Relaxed structures from a DFT study of interstitial Pt in Ga2O3 (R-3c)

They can include metastable forms and reference structures, such as a clean host or a free molecule. Learned potentials proposed many of the starting structures, and made any amorphous part.

A periodic cell (Ga32O48Pt, charge +5, net moment 1 μB), relaxed in HSE06 with forces of up to 0.43 eV/Å left:
81
Lattice="-4.9855 -8.6352 0 -9.971 0 0 -4.9855 -2.8784 -8.9624" pbc="T T T"
Ga -14.946 -8.66 -8.576
Ga -9.945 -8.619 -8.583
Ga -12.482 -4.32 -8.607
O -13.927 -10.112 -7.76
O -8.961 -10.034 -7.811
O -16.667 -8.804 -7.809
O -11.707 -8.785 -7.798
O -14.225 -7.054 -7.798
O -11.472 -5.754 -7.807
O -6.643 -5.692 -7.784
O -14.249 -4.477 -7.773
O -9.086 -4.352 -7.801
O -6.699 -2.916 -7.793
O -11.768 -2.751 -7.814
O -9.201 -7.006 -7.735
Ga -10.072 -2.839 -7.072
Ga -4.903 -2.818 -7.056
Ga -7.458 -7.3 -7.032
Ga -12.468 -7.197 -6.957
Ga -7.49 -4.312 -6.723
Ga -17.463 -10.069 -6.391
Ga -12.443 -9.972 -6.35
Ga -14.89 -5.818 -6.36
Ga -10.07 -5.793 -6.359
O -10.721 -10.258 -5.584
O -15.693 -10.194 -5.608
O -13.234 -8.474 -5.561
O -8.238 -8.473 -5.574
O -15.988 -7.163 -5.571
O -10.977 -7.217 -5.555
O -13.197 -5.896 -5.559
O -10.701 -4.157 -5.604
O -13.483 -2.903 -5.59
O -8.26 -5.693 -5.503
O -5.923 -4.317 -5.487
O -8.308 -2.93 -5.523
Ga -14.948 -8.598 -4.759
Ga -9.988 -8.628 -4.758
Ga -12.466 -4.34 -4.762
Pt -7.505 -4.302 -4.266
Ga -10.085 -2.776 -4.213
Ga -4.906 -2.835 -4.152
Ga -7.483 -7.256 -4.131
Ga -12.462 -7.198 -4.111
O -6.457 -8.644 -3.376
O -9.214 -7.274 -3.359
O -4.042 -4.339 -3.368
O -11.753 -3.022 -3.396
O -9.183 -1.334 -3.377
O -4.235 -1.262 -3.374
O -11.476 -8.647 -3.322
O -14.206 -7.33 -3.319
O -11.702 -5.616 -3.323
O -9.114 -4.25 -3.304
O -6.609 -3.008 -3.17
O -6.788 -5.689 -3.111
Ga -2.491 -1.433 -2.742
Ga -4.915 -5.775 -2.456
Ga -7.499 -1.393 -2.469
Ga -10.039 -5.841 -2.412
Ga -9.99 -8.659 -1.922
Ga -14.948 -8.622 -1.925
Ga -12.456 -4.339 -1.929
Ga -7.397 -4.381 -1.442
O -8.206 -8.716 -1.196
O -3.308 -2.768 -1.197
O -10.894 -1.509 -1.206
O -13.234 -8.803 -1.074
O -10.713 -7.103 -1.061
O -13.43 -5.755 -1.074
O -10.739 -4.446 -1.071
O -8.228 -2.783 -1.081
O -5.745 -7.1 -1.046
O -8.499 -5.777 -1.014
O -5.652 -4.476 -0.989
O -5.947 -1.447 -1.047
Ga -12.465 -7.21 -0.294
Ga -7.476 -7.214 -0.254
Ga -9.955 -2.899 -0.275
Ga -4.964 -2.869 -0.244
Ga -2.47 -1.455 -0.154

A periodic cell (Ga32O48Pt, charge +4), relaxed in HSE06 with forces of up to 0.15 eV/Å left:
81
Lattice="-4.9855 -8.6352 0 -9.971 0 0 -4.9855 -2.8784 -8.9624" pbc="T T T"
Ga -14.954 -8.654 -8.599
Ga -9.959 -8.627 -8.599
Ga -12.481 -4.315 -8.598
O -13.937 -10.106 -7.764
O -8.968 -10.04 -7.806
O -16.671 -8.804 -7.805
O -11.708 -8.792 -7.792
O -14.223 -7.055 -7.793
O -9.212 -7.021 -7.762
O -11.461 -5.747 -7.793
O -6.65 -5.694 -7.804
O -14.246 -4.469 -7.762
O -9.08 -4.35 -7.802
O -6.704 -2.912 -7.8
O -11.753 -2.749 -7.804
Ga -7.47 -7.294 -7.029
Ga -12.464 -7.2 -6.97
Ga -10.058 -2.842 -7.029
Ga -4.908 -2.825 -7.029
Ga -7.477 -4.32 -6.731
Ga -17.45 -10.078 -6.385
Ga -12.448 -9.978 -6.358
Ga -14.877 -5.824 -6.357
Ga -10.066 -5.798 -6.357
O -10.724 -10.256 -5.583
O -15.688 -10.22 -5.578
O -13.235 -8.478 -5.56
O -8.238 -8.483 -5.578
O -15.979 -7.178 -5.584
O -10.975 -7.228 -5.559
O -13.183 -5.897 -5.559
O -10.689 -4.167 -5.584
O -13.468 -2.898 -5.576
O -8.268 -5.743 -5.545
O -5.852 -4.295 -5.545
O -8.317 -2.925 -5.542
Ga -14.949 -8.622 -4.755
Ga -9.99 -8.64 -4.755
Ga -12.454 -4.336 -4.755
Pt -7.477 -4.321 -4.315
Ga -7.485 -7.263 -4.144
Ga -12.464 -7.199 -4.11
Ga -4.927 -2.853 -4.141
Ga -10.024 -2.843 -4.143
O -6.461 -8.651 -3.38
O -9.217 -7.288 -3.361
O -4.038 -4.342 -3.361
O -11.737 -3.034 -3.379
O -9.183 -1.328 -3.359
O -4.236 -1.272 -3.378
O -11.479 -8.647 -3.321
O -14.209 -7.327 -3.319
O -11.703 -5.62 -3.32
O -6.768 -5.728 -3.161
O -9.051 -4.233 -3.16
O -6.617 -3.003 -3.159
Ga -2.492 -1.441 -2.743
Ga -10.003 -5.796 -2.456
Ga -4.94 -5.769 -2.457
Ga -7.495 -1.398 -2.456
Ga -14.943 -8.622 -1.926
Ga -9.994 -8.635 -1.927
Ga -12.457 -4.342 -1.927
Ga -7.482 -4.321 -1.575
O -8.209 -8.704 -1.205
O -3.324 -2.767 -1.203
O -10.91 -1.498 -1.202
O -13.231 -8.777 -1.071
O -10.718 -7.077 -1.073
O -13.447 -5.747 -1.071
O -5.747 -7.102 -1.047
O -8.494 -5.765 -1.011
O -5.724 -4.48 -1.013
O -10.75 -4.434 -1.049
O -8.222 -2.721 -1.011
O -5.94 -1.43 -1.047
Ga -12.465 -7.199 -0.288
Ga -7.483 -7.193 -0.26
Ga -9.964 -2.883 -0.26
Ga -4.995 -2.891 -0.262
Ga -2.498 -1.446 -0.155

A periodic cell (Ga32O48Pt, charge +3, net moment 1 μB), relaxed in HSE06:
81
Lattice="-4.9855 -8.6352 0 -9.971 0 0 -4.9855 -2.8784 -8.9624" pbc="T T T"
Ga -9.975 -8.667 -8.681
Ga -12.468 -4.309 -8.675
Ga -7.448 -4.304 -8.691
Ga -14.941 -8.615 -8.429
O -9.142 -7.078 -7.959
O -11.487 -5.798 -7.918
O -9.227 -4.364 -7.948
O -13.936 -10.054 -7.804
O -8.982 -10.077 -7.834
O -16.689 -8.794 -7.803
O -11.677 -8.737 -7.803
O -14.189 -7.036 -7.795
O -6.484 -5.741 -7.848
O -14.177 -4.452 -7.841
O -11.697 -2.782 -7.799
O -6.723 -2.742 -7.845
Ga -7.432 -7.207 -7.053
Ga -12.467 -7.188 -7.01
Ga -4.977 -2.885 -7.042
Ga -9.948 -2.835 -7.039
Ga -9.898 -5.748 -6.886
Ga -17.456 -10.078 -6.411
Ga -12.449 -10.077 -6.418
Ga -14.929 -5.751 -6.419
O -8.148 -5.807 -5.734
O -15.702 -10.224 -5.606
O -10.736 -10.238 -5.6
O -13.19 -8.498 -5.584
O -8.222 -8.482 -5.596
O -15.911 -7.207 -5.612
O -10.838 -7.198 -5.581
O -13.182 -5.909 -5.566
O -10.784 -4.277 -5.562
O -5.685 -4.184 -5.615
O -8.485 -2.889 -5.599
O -13.459 -2.848 -5.589
Ga -9.939 -8.744 -4.791
Ga -14.943 -8.642 -4.78
Ga -12.576 -4.283 -4.755
Ga -7.387 -4.259 -4.836
Pt -9.97 -5.758 -4.481
Ga -7.365 -7.234 -4.206
Ga -4.998 -2.874 -4.181
Ga -10.001 -2.772 -4.17
Ga -12.554 -7.258 -4.125
O -6.481 -8.668 -3.373
O -11.456 -8.627 -3.362
O -9.156 -7.24 -3.399
O -6.759 -5.607 -3.396
O -9.102 -4.318 -3.381
O -11.719 -3.035 -3.365
O -6.75 -3.019 -3.377
O -9.204 -1.278 -3.362
O -4.239 -1.293 -3.355
O -14.255 -7.332 -3.346
O -4.029 -4.309 -3.35
O -11.792 -5.709 -3.227
Ga -2.484 -1.438 -2.55
Ga -5.012 -5.765 -2.543
Ga -7.492 -1.439 -2.544
Ga -10.043 -5.769 -2.075
Ga -7.474 -4.329 -1.951
Ga -9.992 -8.681 -1.922
Ga -14.963 -8.632 -1.92
Ga -12.509 -4.31 -1.909
O -8.243 -8.735 -1.162
O -5.752 -4.48 -1.166
O -8.263 -2.779 -1.158
O -3.251 -2.722 -1.158
O -6.005 -1.462 -1.157
O -13.217 -8.775 -1.116
O -5.763 -7.064 -1.121
O -13.456 -5.775 -1.114
O -10.959 -1.439 -1.128
O -10.713 -7.153 -1.014
O -8.453 -5.718 -1.044
O -10.798 -4.439 -1.003
Ga -5 -2.901 -0.533
Ga -12.493 -7.212 -0.27
Ga -7.473 -7.207 -0.286
Ga -9.966 -2.849 -0.28

A periodic cell (Ga32O48Pt, charge +2), relaxed in HSE06 with forces of up to 0.22 eV/Å left:
81
Lattice="-4.9855 -8.6352 0 -9.971 0 0 -4.9855 -2.8784 -8.9624" pbc="T T T"
Ga -14.926 -8.686 -8.656
Ga -9.948 -8.681 -8.654
Ga -12.433 -4.32 -8.626
O -16.435 -5.993 -8.143
O -16.654 -8.835 -7.859
O -14.129 -7.12 -7.859
O -9.211 -7.075 -7.861
O -14.184 -4.494 -7.853
O -13.928 -10.115 -7.785
O -8.958 -10.087 -7.83
O -11.678 -8.83 -7.8
O -11.437 -5.778 -7.837
O -11.697 -2.771 -7.792
O -9.111 -4.402 -7.703
O -6.665 -2.884 -7.735
Ga -7.458 -7.295 -7.102
Ga -12.419 -7.235 -7.007
Ga -4.864 -2.895 -7.005
Ga -10.005 -2.82 -6.911
Pt -7.402 -4.399 -6.608
Ga -14.833 -5.852 -6.482
Ga -17.453 -10.07 -6.414
Ga -10.045 -5.791 -6.404
Ga -12.456 -10.002 -6.32
O -15.941 -7.172 -5.657
O -15.768 -10.159 -5.555
O -10.708 -10.238 -5.57
O -8.232 -8.494 -5.623
O -13.229 -8.45 -5.566
O -10.947 -7.233 -5.593
O -13.154 -5.894 -5.62
O -8.263 -5.915 -5.641
O -5.658 -4.286 -5.646
O -10.695 -4.184 -5.571
O -13.434 -2.885 -5.579
O -8.549 -2.598 -5.336
Ga -14.966 -8.595 -4.768
Ga -9.952 -8.633 -4.77
Ga -12.443 -4.337 -4.782
Ga -7.575 -4.079 -4.339
Ga -12.465 -7.199 -4.158
Ga -7.465 -7.141 -4.215
Ga -4.93 -2.848 -4.159
Ga -10.03 -2.783 -4.096
O -6.49 -8.566 -3.393
O -14.213 -7.288 -3.353
O -9.19 -7.299 -3.377
O -11.709 -5.631 -3.37
O -4.014 -4.327 -3.384
O -11.741 -3.002 -3.364
O -4.215 -1.268 -3.372
O -11.469 -8.63 -3.335
O -6.764 -5.574 -3.317
O -9.225 -1.238 -3.274
O -9.05 -4.25 -3.233
O -6.617 -2.94 -3.241
Ga -2.468 -1.382 -2.711
Ga -9.99 -5.794 -2.526
Ga -4.986 -5.742 -2.539
Ga -7.471 -1.394 -2.48
Ga -12.454 -4.361 -1.953
Ga -9.957 -8.657 -1.929
Ga -14.923 -8.608 -1.931
Ga -7.483 -4.384 -1.731
O -10.697 -4.524 -1.176
O -3.331 -2.796 -1.213
O -10.905 -1.489 -1.22
O -13.193 -8.777 -1.08
O -8.188 -8.794 -1.135
O -10.696 -7.113 -1.106
O -5.753 -7.116 -1.063
O -13.437 -5.783 -1.118
O -8.452 -5.826 -1.066
O -5.736 -4.515 -1.086
O -8.184 -2.766 -1.087
O -5.913 -1.445 -1.046
Ga -9.923 -2.951 -0.365
Ga -12.43 -7.213 -0.296
Ga -5.003 -2.951 -0.307
Ga -7.48 -7.243 -0.241
Ga -2.433 -1.592 -0.077

A periodic cell (Ga32O48Pt, charge +1, net moment 1 μB), relaxed in HSE06 with forces of up to 0.21 eV/Å left:
81
Lattice="-4.9855 -8.6352 0 -9.971 0 0 -4.9855 -2.8784 -8.9624" pbc="T T T"
Ga -9.987 -8.695 -8.711
Ga -12.497 -4.307 -8.664
Ga -7.493 -4.344 -8.649
Ga -14.96 -8.682 -8.533
O -11.572 -5.856 -7.954
O -11.726 -8.827 -7.884
O -9.143 -7.146 -7.946
O -9.267 -4.505 -7.882
O -13.989 -10.136 -7.801
O -9 -10.085 -7.849
O -16.699 -8.803 -7.812
O -14.232 -7.084 -7.831
O -6.486 -5.76 -7.847
O -14.203 -4.448 -7.82
O -11.718 -2.764 -7.843
O -6.743 -2.789 -7.821
Ga -12.547 -7.303 -7.041
Ga -7.428 -7.216 -7.028
Ga -9.989 -2.932 -7
Ga -4.983 -2.88 -7.022
Ga -10.119 -6.035 -6.836
Ga -17.434 -10.071 -6.404
Ga -12.476 -10.117 -6.408
Ga -14.937 -5.758 -6.424
O -11.072 -7.437 -5.735
O -15.709 -10.179 -5.57
O -10.739 -10.245 -5.601
O -13.263 -8.562 -5.615
O -8.232 -8.488 -5.604
O -15.874 -7.222 -5.61
O -13.199 -5.896 -5.604
O -7.925 -5.877 -5.621
O -5.654 -4.181 -5.59
O -10.867 -4.028 -5.621
O -13.455 -2.832 -5.59
O -8.464 -2.911 -5.537
Ga -9.967 -8.674 -4.81
Ga -14.944 -8.634 -4.767
Ga -12.549 -4.285 -4.773
Ga -7.326 -4.245 -4.769
Pt -9.717 -5.465 -4.718
Ga -12.471 -7.216 -4.223
Ga -7.383 -7.2 -4.187
Ga -4.961 -2.835 -4.178
Ga -9.99 -2.777 -4.108
O -11.463 -8.615 -3.365
O -14.193 -7.303 -3.373
O -9.165 -7.259 -3.393
O -11.677 -5.63 -3.39
O -4.003 -4.297 -3.356
O -4.219 -1.271 -3.361
O -6.477 -8.63 -3.344
O -6.74 -5.58 -3.336
O -11.727 -2.99 -3.324
O -6.697 -2.983 -3.35
O -9.194 -1.254 -3.332
O -9.089 -4.115 -2.993
Ga -4.985 -5.755 -2.557
Ga -7.471 -1.414 -2.527
Ga -2.482 -1.413 -2.521
Ga -9.996 -5.726 -2.247
Ga -9.973 -8.624 -1.966
Ga -14.946 -8.629 -1.93
Ga -12.477 -4.305 -1.939
Ga -7.497 -4.295 -1.884
O -13.438 -5.774 -1.153
O -5.974 -1.415 -1.152
O -8.249 -8.765 -1.124
O -13.217 -8.748 -1.119
O -10.721 -7.094 -1.08
O -5.755 -7.075 -1.136
O -5.738 -4.455 -1.145
O -8.226 -2.702 -1.063
O -3.249 -2.735 -1.141
O -10.952 -1.433 -1.111
O -8.463 -5.759 -1.031
O -10.814 -4.471 -1.001
Ga -4.993 -2.856 -0.483
Ga -12.479 -7.201 -0.283
Ga -7.48 -7.232 -0.28
Ga -9.983 -2.877 -0.297

A periodic cell (Ga32O48Pt), relaxed in HSE06 with forces of up to 0.12 eV/Å left:
81
Lattice="-4.9855 -8.6352 0 -9.971 0 0 -4.9855 -2.8784 -8.9624" pbc="T T T"
Ga -14.942 -8.638 -8.672
Ga -12.412 -4.325 -8.678
Ga -9.968 -8.628 -8.579
Ga -7.442 -4.298 -8.624
O -6.508 -5.859 -7.968
O -14.131 -4.444 -7.954
O -14.16 -7.082 -7.87
O -6.733 -2.661 -7.911
O -13.983 -10.051 -7.84
O -8.954 -10.047 -7.795
O -16.672 -8.783 -7.84
O -11.702 -8.738 -7.816
O -9.213 -7.069 -7.843
O -11.469 -5.771 -7.838
O -9.176 -4.425 -7.795
O -11.718 -2.747 -7.811
Ga -4.926 -2.851 -7.092
Ga -12.463 -7.202 -6.994
Ga -7.488 -7.232 -7.041
Ga -9.985 -2.845 -7.038
Ga -14.915 -5.815 -6.644
Ga -12.432 -10.048 -6.453
Ga -10.065 -5.774 -6.458
Ga -17.463 -10.092 -6.366
O -5.86 -4.163 -6.232
O -15.976 -7.292 -5.667
O -15.738 -10.198 -5.578
O -10.739 -10.205 -5.559
O -13.225 -8.505 -5.59
O -8.267 -8.538 -5.575
O -10.984 -7.213 -5.598
O -8.379 -6 -5.637
O -13.217 -5.876 -5.621
O -10.73 -4.181 -5.589
O -13.471 -2.89 -5.553
O -8.532 -2.77 -5.632
Ga -7.925 -4.334 -4.977
Ga -14.95 -8.627 -4.782
Ga -10.003 -8.623 -4.763
Ga -12.47 -4.312 -4.743
Pt -5.832 -4.998 -4.495
Ga -7.507 -7.273 -4.168
Ga -12.459 -7.174 -4.173
Ga -10.033 -2.794 -4.152
Ga -5.018 -2.771 -4.059
O -9.222 -7.309 -3.354
O -11.669 -5.624 -3.37
O -9.008 -4.284 -3.387
O -11.47 -8.593 -3.338
O -6.477 -8.646 -3.349
O -14.169 -7.313 -3.326
O -11.685 -2.958 -3.32
O -9.219 -1.271 -3.348
O -4.212 -1.258 -3.314
O -3.849 -4.267 -3.229
O -6.707 -2.865 -3.163
O -6.737 -5.912 -2.958
Ga -9.954 -5.749 -2.534
Ga -7.492 -1.352 -2.499
Ga -2.483 -1.412 -2.492
Ga -4.843 -5.795 -2.319
Ga -14.943 -8.624 -1.934
Ga -9.955 -8.611 -1.914
Ga -12.41 -4.277 -1.896
Ga -7.426 -4.274 -1.947
O -10.681 -4.444 -1.151
O -13.191 -8.736 -1.121
O -8.215 -8.732 -1.127
O -10.711 -7.057 -1.107
O -8.456 -5.721 -1.095
O -5.697 -4.443 -1.072
O -8.223 -2.748 -1.118
O -3.223 -2.707 -1.089
O -10.937 -1.411 -1.116
O -5.639 -7.097 -0.992
O -13.363 -5.736 -1.044
O -5.914 -1.388 -1.026
Ga -9.946 -2.857 -0.383
Ga -12.42 -7.197 -0.255
Ga -7.458 -7.17 -0.324
Ga -4.942 -2.864 -0.294

A periodic cell (Ga32O48Pt, charge -1, net moment 1 μB), relaxed in HSE06 with forces of up to 0.15 eV/Å left:
81
Lattice="-4.9855 -8.6352 0 -9.971 0 0 -4.9855 -2.8784 -8.9624" pbc="T T T"
Ga -14.954 -8.639 -8.66
Ga -12.434 -4.323 -8.662
Ga -9.962 -8.625 -8.592
Ga -7.42 -4.293 -8.569
O -6.487 -5.898 -7.988
O -6.755 -2.59 -7.983
O -14.153 -7.072 -7.861
O -14.17 -4.435 -7.889
O -14.01 -10.051 -7.83
O -8.983 -10.069 -7.798
O -16.687 -8.78 -7.836
O -11.703 -8.709 -7.835
O -9.204 -7.06 -7.827
O -11.452 -5.745 -7.833
O -9.174 -4.417 -7.791
O -11.716 -2.753 -7.823
Ga -12.435 -7.184 -6.991
Ga -7.481 -7.223 -7.003
Ga -5.007 -2.854 -7.024
Ga -9.991 -2.845 -7.015
Ga -14.917 -5.791 -6.658
Ga -12.464 -10.035 -6.483
Ga -17.47 -10.088 -6.384
Ga -10.011 -5.754 -6.415
O -6.226 -4.107 -6.31
O -15.746 -10.192 -5.586
O -10.752 -10.205 -5.586
O -13.222 -8.506 -5.598
O -8.265 -8.531 -5.578
O -15.972 -7.293 -5.636
O -10.936 -7.22 -5.602
O -13.125 -5.902 -5.611
O -8.308 -5.944 -5.6
O -10.734 -4.174 -5.588
O -13.466 -2.89 -5.587
O -8.54 -2.763 -5.613
Ga -7.694 -4.252 -4.952
Ga -14.947 -8.638 -4.763
Ga -9.995 -8.646 -4.766
Ga -12.461 -4.302 -4.721
Pt -5.565 -5.077 -4.53
Ga -12.44 -7.18 -4.18
Ga -7.522 -7.235 -4.154
Ga -9.995 -2.827 -4.168
Ga -4.992 -2.815 -4.061
O -9.255 -7.335 -3.355
O -11.655 -5.637 -3.36
O -8.988 -4.297 -3.407
O -11.477 -8.625 -3.347
O -6.485 -8.642 -3.342
O -14.133 -7.378 -3.31
O -11.637 -2.937 -3.312
O -6.763 -2.915 -3.26
O -9.218 -1.293 -3.337
O -4.219 -1.278 -3.33
O -3.759 -4.183 -3.186
O -6.903 -5.902 -2.962
Ga -9.943 -5.749 -2.55
Ga -7.491 -1.385 -2.506
Ga -2.483 -1.417 -2.486
Ga -4.886 -5.8 -2.356
Ga -7.445 -4.302 -1.971
Ga -14.94 -8.633 -1.936
Ga -9.971 -8.614 -1.925
Ga -12.404 -4.277 -1.857
O -8.234 -8.729 -1.15
O -10.68 -4.452 -1.151
O -13.198 -8.764 -1.097
O -10.734 -7.068 -1.105
O -8.498 -5.719 -1.064
O -5.709 -4.426 -1.082
O -8.22 -2.755 -1.105
O -3.21 -2.69 -1.053
O -10.931 -1.405 -1.088
O -5.932 -1.413 -1.066
O -5.643 -7.079 -1.034
O -13.388 -5.743 -1.043
Ga -7.466 -7.16 -0.38
Ga -9.952 -2.87 -0.385
Ga -12.441 -7.205 -0.256
Ga -4.944 -2.858 -0.278

A periodic cell (Ga32O48Pt, charge -2), relaxed in HSE06 with forces of up to 0.24 eV/Å left:
81
Lattice="-4.9855 -8.6352 0 -9.971 0 0 -4.9855 -2.8784 -8.9624" pbc="T T T"
Ga -12.43 -4.317 -8.657
Ga -14.955 -8.627 -8.642
Ga -9.972 -8.614 -8.568
Ga -7.342 -4.272 -8.398
O -11.761 -11.057 -8.084
O -6.475 -6.02 -8.036
O -14.172 -4.395 -7.9
O -8.992 -10.069 -7.791
O -14.057 -10.035 -7.803
O -16.687 -8.799 -7.813
O -11.711 -8.632 -7.839
O -9.2 -7.055 -7.822
O -14.157 -7.049 -7.835
O -11.441 -5.726 -7.825
O -9.166 -4.405 -7.788
O -11.72 -2.755 -7.813
Ga -7.486 -7.251 -6.979
Ga -12.443 -7.149 -6.975
Ga -9.995 -2.844 -6.999
Ga -5.06 -2.839 -7.016
Ga -14.943 -5.701 -6.687
O -6.455 -4.102 -6.653
Ga -12.495 -9.999 -6.549
Ga -17.474 -10.112 -6.364
Ga -10.019 -5.766 -6.398
O -15.75 -10.205 -5.559
O -10.79 -10.238 -5.623
O -8.272 -8.558 -5.57
O -13.232 -8.507 -5.586
O -16.003 -7.317 -5.571
O -10.911 -7.254 -5.596
O -8.317 -5.961 -5.606
O -13.063 -5.908 -5.586
O -10.724 -4.177 -5.579
O -13.451 -2.909 -5.592
O -8.534 -2.753 -5.601
Ga -7.605 -4.256 -5.071
Ga -14.947 -8.652 -4.751
Ga -9.996 -8.705 -4.77
Ga -12.457 -4.31 -4.698
Pt -5.567 -5.188 -4.553
Ga -12.422 -7.175 -4.184
Ga -9.971 -2.849 -4.153
Ga -7.517 -7.235 -4.124
Ga -5.019 -2.93 -4.077
O -11.478 -8.63 -3.351
O -9.254 -7.346 -3.363
O -11.628 -5.651 -3.358
O -8.961 -4.311 -3.414
O -4.248 -1.34 -3.35
O -6.486 -8.656 -3.31
O -14.126 -7.355 -3.309
O -11.625 -2.934 -3.294
O -9.217 -1.293 -3.318
O -6.754 -2.891 -3.21
O -3.73 -4.238 -3.135
O -6.899 -5.927 -2.89
Ga -9.93 -5.748 -2.563
Ga -7.488 -1.374 -2.496
Ga -2.51 -1.426 -2.452
Ga -4.858 -5.768 -2.354
Ga -7.435 -4.283 -2.011
Ga -14.941 -8.634 -1.932
Ga -9.984 -8.611 -1.935
Ga -12.393 -4.263 -1.815
O -8.252 -8.699 -1.206
O -10.66 -4.461 -1.166
O -13.194 -8.756 -1.099
O -10.738 -7.067 -1.101
O -5.595 -7.051 -1.052
O -5.69 -4.411 -1.09
O -8.223 -2.754 -1.088
O -13.371 -5.736 -1.014
O -8.514 -5.693 -1.049
O -3.199 -2.679 -1.041
O -10.934 -1.388 -1.043
O -5.928 -1.399 -1.045
Ga -7.449 -7.133 -0.513
Ga -9.955 -2.877 -0.399
Ga -4.921 -2.837 -0.272
Ga -12.435 -7.201 -0.241

A periodic cell (Ga32O48Pt, charge +5, net moment 1 μB), relaxed in DD-RSH-CAM with forces of up to 0.35 eV/Å left:
81
Lattice="-4.9855 -8.6352 0 -9.971 0 0 -4.9855 -2.8784 -8.9624" pbc="T T T"
Ga -14.95 -8.652 -8.571
Ga -9.944 -8.624 -8.588
Ga -12.478 -4.324 -8.613
O -13.927 -10.106 -7.771
O -8.963 -10.04 -7.811
O -16.673 -8.797 -7.809
O -11.71 -8.784 -7.802
O -14.224 -7.051 -7.795
O -11.469 -5.754 -7.801
O -6.643 -5.682 -7.778
O -14.246 -4.478 -7.769
O -9.077 -4.352 -7.796
O -6.701 -2.924 -7.783
O -11.765 -2.753 -7.813
O -9.201 -7.01 -7.738
Ga -10.066 -2.837 -7.08
Ga -7.462 -7.293 -7.021
Ga -4.903 -2.819 -7.041
Ga -12.466 -7.196 -6.947
Ga -7.488 -4.314 -6.717
Ga -17.468 -10.066 -6.401
Ga -12.439 -9.973 -6.358
Ga -14.888 -5.818 -6.363
Ga -10.071 -5.793 -6.357
O -15.693 -10.178 -5.624
O -10.718 -10.247 -5.587
O -13.23 -8.474 -5.563
O -8.235 -8.469 -5.57
O -15.986 -7.16 -5.57
O -10.977 -7.217 -5.552
O -13.199 -5.894 -5.556
O -10.699 -4.152 -5.592
O -13.485 -2.9 -5.586
O -8.264 -5.693 -5.523
O -5.925 -4.306 -5.484
O -8.308 -2.93 -5.536
Ga -14.945 -8.584 -4.753
Ga -12.473 -4.337 -4.751
Ga -9.987 -8.629 -4.75
Pt -7.503 -4.298 -4.282
Ga -10.108 -2.74 -4.248
Ga -7.482 -7.254 -4.132
Ga -12.459 -7.201 -4.116
Ga -4.915 -2.838 -4.148
O -6.459 -8.646 -3.379
O -9.213 -7.275 -3.352
O -4.031 -4.335 -3.357
O -11.752 -3.014 -3.401
O -9.189 -1.34 -3.378
O -4.233 -1.265 -3.372
O -11.473 -8.647 -3.317
O -14.204 -7.335 -3.318
O -11.702 -5.621 -3.316
O -9.142 -4.266 -3.347
O -6.611 -2.998 -3.178
O -6.783 -5.68 -3.129
Ga -2.493 -1.431 -2.729
Ga -4.912 -5.778 -2.455
Ga -7.499 -1.4 -2.47
Ga -10.064 -5.879 -2.381
Ga -9.99 -8.678 -1.924
Ga -14.947 -8.627 -1.929
Ga -12.46 -4.338 -1.932
Ga -7.374 -4.381 -1.445
O -8.205 -8.72 -1.191
O -3.296 -2.764 -1.187
O -10.896 -1.506 -1.199
O -13.232 -8.811 -1.077
O -5.746 -7.099 -1.052
O -13.429 -5.764 -1.078
O -10.734 -4.451 -1.077
O -8.234 -2.798 -1.088
O -10.712 -7.119 -1.048
O -8.498 -5.766 -1.023
O -5.641 -4.477 -0.985
O -5.947 -1.457 -1.041
Ga -12.469 -7.216 -0.285
Ga -7.48 -7.206 -0.259
Ga -9.956 -2.899 -0.27
Ga -4.954 -2.872 -0.233
Ga -2.464 -1.448 -0.146

A periodic cell (Ga32O48Pt, charge +4), relaxed in DD-RSH-CAM:
81
Lattice="-4.9855 -8.6352 0 -9.971 0 0 -4.9855 -2.8784 -8.9624" pbc="T T T"
Ga -14.954 -8.651 -8.605
Ga -9.962 -8.63 -8.606
Ga -12.478 -4.316 -8.605
O -13.939 -10.103 -7.765
O -8.969 -10.042 -7.807
O -16.672 -8.801 -7.807
O -11.709 -8.793 -7.79
O -14.224 -7.052 -7.79
O -9.213 -7.023 -7.763
O -11.459 -5.747 -7.791
O -6.654 -5.689 -7.796
O -14.243 -4.47 -7.763
O -9.074 -4.35 -7.794
O -6.707 -2.917 -7.792
O -11.75 -2.75 -7.806
Ga -7.472 -7.294 -7.025
Ga -12.464 -7.2 -6.96
Ga -10.057 -2.84 -7.025
Ga -4.907 -2.827 -7.025
Ga -7.477 -4.32 -6.728
Ga -17.449 -10.078 -6.394
Ga -12.447 -9.978 -6.361
Ga -14.878 -5.824 -6.36
Ga -10.066 -5.797 -6.36
O -10.723 -10.253 -5.582
O -15.687 -10.223 -5.577
O -13.233 -8.48 -5.558
O -8.235 -8.481 -5.577
O -15.978 -7.18 -5.583
O -10.974 -7.225 -5.556
O -13.187 -5.897 -5.556
O -8.264 -5.731 -5.55
O -10.692 -4.167 -5.583
O -13.471 -2.896 -5.575
O -5.866 -4.298 -5.549
O -8.307 -2.935 -5.547
Ga -14.948 -8.625 -4.749
Ga -9.987 -8.637 -4.748
Ga -12.457 -4.335 -4.748
Pt -7.479 -4.322 -4.32
Ga -7.481 -7.264 -4.147
Ga -12.464 -7.199 -4.114
Ga -10.027 -2.846 -4.146
Ga -4.927 -2.849 -4.145
O -6.462 -8.653 -3.38
O -9.213 -7.288 -3.359
O -4.04 -4.338 -3.359
O -11.739 -3.031 -3.38
O -9.185 -1.331 -3.357
O -4.233 -1.272 -3.379
O -11.477 -8.646 -3.318
O -14.209 -7.329 -3.317
O -11.706 -5.619 -3.318
O -6.766 -5.716 -3.176
O -9.042 -4.24 -3.176
O -6.628 -3.007 -3.176
Ga -2.492 -1.44 -2.738
Ga -10.003 -5.795 -2.453
Ga -4.94 -5.769 -2.454
Ga -7.494 -1.398 -2.453
Ga -14.944 -8.623 -1.928
Ga -9.993 -8.635 -1.929
Ga -12.457 -4.341 -1.929
Ga -7.481 -4.321 -1.579
O -8.212 -8.709 -1.196
O -3.318 -2.767 -1.195
O -10.913 -1.494 -1.194
O -13.229 -8.778 -1.075
O -10.719 -7.075 -1.076
O -13.449 -5.749 -1.075
O -10.748 -4.432 -1.051
O -5.75 -7.101 -1.049
O -8.492 -5.762 -1.011
O -5.728 -4.48 -1.013
O -8.22 -2.725 -1.011
O -5.939 -1.434 -1.05
Ga -12.465 -7.2 -0.284
Ga -7.486 -7.191 -0.259
Ga -9.961 -2.88 -0.259
Ga -4.995 -2.895 -0.26
Ga -2.498 -1.446 -0.151
